FeC2N2S2 (space group P-1) by rVV10 => maximum site-projected spin moment 1.572 μ_B [experiment: FeC2N2S2 (C2/m): ordered moment = 4.95 μB (for Fe, 10 K, neutron powder diffraction)]
Pd3Au2CuSn6 (space group P-3m1) by DFT (PBE) => lattice parameter a 4.191 Å, c 16.86 Å, ρ 9.636 g/cm^3, average nearest-neighbor distance 2.756 Å
LaIrSi3 (space group I4mm) by DFT (r2SCAN) (remark: without LO-TO splitting) => ω_max(Γ) 379 cm⁻¹
WPBr (space group P-6m2), at 1 GPa by r²SCAN+rVV10 => density of states within about 0.2 eV of the Fermi energy 0.912 states/eV per atom